Sr2SeI2 (P-3m1), on the lattice of Sr2TeI2 / DD-r2SCANH / calculated Eg 4.92 eV
Y3La3Ta2O14 (C2) / DFT (r2SCAN) / volume per atom 14.3 Å3/atom
SrTe3 (P-42_1m) / DFT (r2SCAN) / elastic tensor component C13 13.48 GPa / elastic tensor component C33 55.51 GPa / elastic tensor component C44 16.04 GPa / Poisson's ratio from the Hill-averaged bulk and shear moduli 0.252 / longitudinal wave velocity of the polycrystalline aggregate 3.035 km s⁻¹ / polycrystalline transverse sound velocity 1.747 km s⁻¹
Rb2Ge2Se5 (P2_1/c), on the lattice of K2Ge2Se5 / r2SCAN+rVV10 (remark: doubtful) / conduction-band effective mass 0.45 m₀
Zn2GeO4 (zinc orthogermanate) (I-42d) / hybrid DFT (HSE06) / calculated Eg^dir 3.852 eV; vs measured: Zn2GeO4 (R-3): band gap = 4.9 eV (300 K)
Cu2CdGeS2Te2 (Ama2), +0.8% biaxial strain in the (100) plane / vdW-DF2 / mean density of states in a window of roughly ±0.4 eV centred on EF 0.170 states/eV per atom
Ba2CoSeO6 (Fm-3m) / DFT (r2SCAN) / volume per atom 12.6 Å3/atom
NbSe2 (niobium(IV) selenide) (P6_3/mmc), -3% biaxial strain in the (0001) plane, other dimensions held / rev-vdW-DF2 / mean density of states in a window of roughly ±0.4 eV centred on EF 0.589 states/eV per atom / strain energy Es 24.70 meV per atom / mean in-plane stress (negative in compression) -6.419 GPa
C5N4 (R3c) / r2SCAN+D3(BJ) / volume per atom 13.8 Å3/atom
CuPt2NiAl4 (Cmmm) / LAK (remark: doubtful: it includes the strain energy of another functional's geometry) / ΔEf -0.69 eV per atom
LaCoNb2O7Br (P4/mmm), +0.75% biaxial strain in the (001) plane / r2SCAN+SOC / net spin moment 0.25 Bohr magnetons per atom
TiNbN2 (P4/mmm), -0.8% biaxial strain in the (001) plane / LAK / mean density of states in a window of roughly ±0.2 eV centred on EF 0.456 states/eV per atom / mean carrier speed at the Fermi energy 7.931 10⁵ m/s
Ta2CrMo (P4/mmm) / hybrid DFT (HSE06) / calculated Eg 0.00 eV
LiLaNiSi (F-43m) / MACE-MPA-0 (machine-learned potential) (remark: doubtful: the cell is unstable against strain in DFT) / longitudinal wave velocity of the polycrystalline aggregate 4.581 km s⁻¹ / polycrystalline transverse sound velocity 1.985 km s⁻¹ / Debye temperature derived from elastic moduli 258.6 K
Mo3Ru4Co (Cmm2) / MACE-MPA-0 (machine-learned potential) / volume per atom 14.2 Å3/atom
SiSb (R3m) / rVV10 / bulk modulus K 31 GPa
MnB2 (manganese diboride) (R-3m) / PET-OMat-S (machine-learned potential) / volume per atom 7.6 Å3/atom; vs measured: MnB2 (P6/mmm): volume = 7.93 Å³/atom (diffraction)
RbCoGaF6 (P312) / hybrid DFT (HSE06) / net spin moment 0.33 Bohr magnetons per atom
CdSc2SnO6 (R3) / hybrid DFT (HSE06) / calculated Eg 4.26 eV
CsLiZrF6 (P312) / PET-MAD-S 1.6 (machine-learned potential) / ΔEf -3.69 eV per atom
CdHgSSe (P3m1) / DFT-PBEsol / lowest q = 0 optical phonon frequency ν_opt (minus sign if imaginary) 26.79 cm^-1
C10H10O4Te2 (P-1) / rVV10 (remark: doubtful) / conduction-band effective mass 1.58 m₀
HgClI (P21/m), on the lattice of CdClI / hybrid DFT (HSE06) / calculated Eg^dir 2.333 eV
Ge2Te5 (C2/m), +5.4% shear strain between [100] and [010] / vdW-DF-C09 / calculated Eg 0.00 eV